| Compound | Symmetry | System | Functional | Remark | Result | lab value |
|---|---|---|---|---|---|---|
| CuPt | P6̄m2 | with the lattice vectors of AlCu | PBEsol | - | Fermi velocity averaged over the Fermi surface 6.152 10⁵ m/s; ħω_p (directional average) 6.362 eV; unscreened plasma energy in the basal plane 7.231 eV; free-carrier plasma energy in the c direction 4.102 eV; direction-averaged ρλ 8.648 10⁻¹⁶ Ω m²; ρλ perpendicular to the c-axis 6.847 10⁻¹⁶ Ω m² | - |
| Ag2CuSn | I-4m2 | - | PBE+D3 | doubtful | Fermi velocity averaged over the Fermi surface 9.496 10⁵ m/s | - |
| CdSnS2 | P-4m2 | on the lattice of CdZnS2 | PBEsol | - | Fermi velocity averaged over the Fermi surface 3.378 10⁵ m/s | - |
| SnPtO₂ | R3̄m | - | PBE | doubtful | Fermi velocity averaged over the Fermi surface 4.888 10⁵ m/s | - |
| CsCl-type MoTa | - | with the lattice vectors of WMo | PBEsol | doubtful | Fermi velocity averaged over the Fermi surface 8.988 10⁵ m/s | - |
| In₃La | Pm3̄m | ε_[110] = +4.5%, uniaxial | revPBE | doubtful | Fermi velocity averaged over the Fermi surface 5.681 10⁵ m/s | - |
| AuCu3-type YIn3 | Pm-3m | -3% biaxial strain in the (001) plane | WC | doubtful | Fermi velocity averaged over the Fermi surface 6.796 10⁵ m/s | - |
| B2 AlCo | - | - | PBE | doubtful | Fermi velocity averaged over the Fermi surface 2.779 10⁵ m/s | - |
| D022 Al₃V | - | - | r²SCAN | - | Fermi velocity averaged over the Fermi surface 2.245 10⁵ m/s | - |
| hcp Re | P6₃/mmc | P = 5 GPa | PBEsol | doubtful | Fermi velocity averaged over the Fermi surface 5.253 10⁵ m/s | - |
| AlZn | Fd3̄m | - | PBEsol | - | Fermi velocity averaged over the Fermi surface 13.36 10⁵ m/s | - |
| Al₃Ag | P4/mmm | - | rSCAN | doubtful | Fermi velocity averaged over the Fermi surface 9.863 10⁵ m/s | - |
| CrB-type CaSi | - | P = 4 GPa | PBE | doubtful | Fermi velocity averaged over the Fermi surface 3.460 10⁵ m/s | - |
| AlInNSb | R3m | with the lattice vectors of InGaNSb | PBE+D3(BJ) | doubtful | Fermi velocity averaged over the Fermi surface 4.252 10⁵ m/s | - |
| AuCu3-type In₃Sc | - | - | PBEsol | doubtful | Fermi velocity averaged over the Fermi surface 5.948 10⁵ m/s | - |
| V₂C | P3̄m1 | - | optB88-vdW | doubtful | Fermi velocity averaged over the Fermi surface 1.993 10⁵ m/s | - |
| L12 Ni3Ge | Pm-3m | at 4 GPa | r²SCAN | - | Fermi velocity averaged over the Fermi surface 1.717 10⁵ m/s; ħω_p (directional average) 1.937 eV; direction-averaged ρλ 23.45 10⁻¹⁶ Ω m² | - |
| Heusler AlRu₂Ti | Fm3̄m | with the lattice vectors of WRu₂Al | LDA | - | Fermi velocity averaged over the Fermi surface 3.390 10⁵ m/s | - |
| NiAs-type TiAs | - | - | r²SCAN | doubtful | Fermi velocity averaged over the Fermi surface 2.896 10⁵ m/s | - |
| cubic ReO3 | Pm-3m | - | PBEsol | - | Fermi velocity averaged over the Fermi surface 8.795 10⁵ m/s; ħω_p (directional average) 5.799 eV; direction-averaged ρλ 13.07 10⁻¹⁶ Ω m² | plasma energy = 5.5 eV |
| Ni₃Si | Pm3̄m | - | r²SCAN | - | Fermi velocity averaged over the Fermi surface 1.731 10⁵ m/s | - |
| hexagonal YSi₂ | - | - | LDA | doubtful | Fermi velocity averaged over the Fermi surface 6.547 10⁵ m/s | - |
| Ag | Fm3̄m | - | PBEsol | - | Fermi velocity averaged over the Fermi surface 14.12 10⁵ m/s; Hill shear modulus 35.93 GPa; E_VRH 98.05 GPa; second-order elastic constant C11 146.1 GPa; second-order elastic constant C12 107.8 GPa; second-order elastic constant C44 54.70 GPa | shear modulus = 30.3 GPa (293 K, isotropic aggregate), Young's modulus = 82.7 GPa (fcc), C11 = 124 GPa (single crystal, 300 K), C12 = 91.5 GPa (single crystal, 293 K, ultrasonic), C44 = 45.5 GPa (fcc, single crystal) |
| Cu₂AgNi | I4/mmm | - | PBE | - | Fermi velocity averaged over the Fermi surface 5.556 10⁵ m/s | - |